First-principles data

Hf$_{2}$Nb$_{2}$In (I4/mmm, #139) | HSE | density of electronic states g(E) within roughly 0.2 eV on either side of the Fermi level 0.710 states/eV per atom
Pt$_{3}$Cd (Pm$\bar{3}$m, #221), with the lattice vectors of Pt$_{3}$In | AM05 (remark: doubtful) | density of electronic states g(E) within roughly 0.2 eV on either side of the Fermi level 0.985 states/eV per atom | average Fermi velocity 3.967 10⁵ m/s
Cu2CoSnS4 (I-42m) | HSE (remark: not the ground state) | formation energy per atom -0.6 eV/atom
NbMo3 (Fm-3m) | r2SCAN+rVV10 | density of electronic states g(E) within roughly 0.2 eV on either side of the Fermi level 0.503 states/eV per atom | average Fermi velocity 7.129 10⁵ m/s
ZrTiTe$_{4}$ (P2/m, #10), (100) in-plane biaxial strain of +1.2% | HSE06+D3(BJ) (remark: without LO-TO splitting) | top zone-centre optical mode 279 1/cm
CsCl-type strontium telluride (Pm$\bar{3}$m, #221) | r2SCANh | calculated band gap 1.3 eV [experimental value: SrTe (Fm-3m): smallest direct gap = 3.6 eV (optical spectroscopy)]
HfWSe$_{2}$Te$_{2}$ (P$\bar{6}$m2, #187) | HSE | density of electronic states g(E) within roughly 0.2 eV on either side of the Fermi level 0.227 states/eV per atom
Al$_{2}$Cu$_{2}$S$_{2}$TeSe (Cm, #8), with the lattice vectors of Sc$_{2}$Cu$_{2}$S$_{2}$TeSe | HSE | average nearest-neighbor distance 2.383 Å | mean distance between the aluminum site and the 9 closest atoms 2.875 Å
K$_{2}$SrOsO$_{6}$ (Fm$\bar{3}$m, #225) | SevenNet-l3i5+D3(BJ) (machine-learned potential) | lowest optical phonon frequency at Γ (imaginary shown as negative) -67.89 1/cm
Ag$_{4}$Al (Immm, #71) | PET-OMAD-S (machine-learned potential) | bulk modulus B$_{0}$ 111 GPa
Ba2CdWO6 (#87), at 6 gigapascals | GGA-PBEsol | calculated band gap 3.1 eV
NiAs-type PtSn (P63/mmc), +1.6% biaxial strain in the (11-20) plane | PET-OMAD-S (machine-learned potential) (remark: without LO-TO splitting) | top zone-centre optical mode 170 1/cm